According to SevenNet-0 (machine-learned potential), orthorhombic NbRu$_{4}$Al$_{3}$ (space group Pmmm, no. 47) has a lowest zone-center optical phonon frequency (negative if imaginary) of 64.85 cm⁻¹.
According to DFT-LDA, monoclinic Ag$_{2}$Au$_{2}$SnPbO$_{4}$ (space group C2, no. 5) has a theoretical E$_{gap}$ of 0.69 eV.
At the LAK level, orthorhombic ordered Mg$_{0.5}$Zn$_{0.5}$Se (space group Pmn2$_{1}$, no. 31) (fixed MgCdSe$_{2}$ cell) shows a theoretical minimum direct band gap of 2.018 eV.
According to DFT-LDA, L12 Ni$_{3}$Fe (uniaxially strained by -3% along [110], zero transverse strain) has an average DOS within approximately ±0.2 eV of the Fermi level of 0.845 states/eV per atom, a ⟨v$_{F}$⟩ of 2.601 10⁵ m/s, a spin polarisation near the Fermi level of -63.10 %, a largest atomic spin magnetic moment of 2.673 μB, an E(ε) − E(0) of 13.87 meV atom⁻¹ and a uniaxial stress (+ tensile, − compressive) of -14.92 GPa. Experiment gives unstrained Ni3Fe (Cu3Au type, Pm-3m) an ordered moment of 2.97 μB (for Fe, ordered, neutron diffraction).
According to PET-OMAD-S (machine-learned potential), orthorhombic InB$_{4}$Sb$_{5}$ (space group Imm2, no. 44) has an incompressibility of 84 GPa.
At the HSE06 hybrid DFT level, rhombohedral Cu$_{3}$VSSe$_{3}$ (space group R3m, no. 160) shows a volume of 22.1 Å³ per atom.
At the MACE-MPA-0 (machine-learned potential) level, rhombohedral La$_{2}$AgC (space group R$\bar{3}$m, no. 166) (remark: without LO-TO splitting) shows a highest phonon wavenumber at q = 0 (without LO–TO splitting) of 268 cm⁻¹.
According to SevenNet-l3i5 (machine-learned potential), rhombohedral Lu$_{2}$In$_{2}$GaN$_{5}$ (space group R$\bar{3}$m, no. 166) has an enthalpy of formation of -0.67 eV per atom.
According to MACE-MPA-0 (machine-learned potential), cubic Cr$_{2}$MoFe (space group Fm$\bar{3}$m, no. 225) (remark: not the ground state) has a volume of 13.0 Å³ per atom.
According to HSE06 hybrid DFT, orthorhombic LiC (space group Immm, no. 71) has a theoretical E$_{gap}$ of 4.76 eV.
At the r2SCAN meta-GGA level, orthorhombic HfMoB$_{2}$ (space group Amm2, no. 38) shows an average DOS within approximately ±0.2 eV of the Fermi level of 0.140 states/eV per atom, a ħω_p (directional average) of 2.679 eV and a ρ × λ (directional average) of 37.78 10⁻¹⁶ Ω m².
According to r2SCAN meta-GGA, rhombohedral HgMg$_{3}$S$_{3}$Te (space group R3m, no. 160) has a direction-averaged hole mass m$_{h}$ (harmonic mean) of 0.286 m_0.
At the RS-DDH level, scheelite-type calcium molybdenum oxide (+2% (001) biaxial strain) shows a theoretical minimum direct band gap of 5.844 eV. As measured, unstrained CaMoO4 (I41/a) has a band gap of 4.76 eV (single crystal, optical absorption edge).
At the PET-OMat-S (machine-learned potential) level, trigonal EuMn$_{2}$Sb$_{2}$ (space group P$\bar{3}$m1, no. 164) (remark: not the ground state) shows an enthalpy of formation of -0.24 eV per atom.
According to HSE12s, monoclinic ordered InAs$_{0.25}$P$_{0.75}$ (space group Cm, no. 8) has a theoretical E$_{gap}$ of 1.19 eV.
According to DFT (PBEsol), trigonal ordered Sc$_{0.5}$Ga$_{0.5}$N (space group P3m1, no. 156) (-3% strain applied along the [1$\bar{1}$00] axis) has a theoretical minimum direct band gap of 2.310 eV.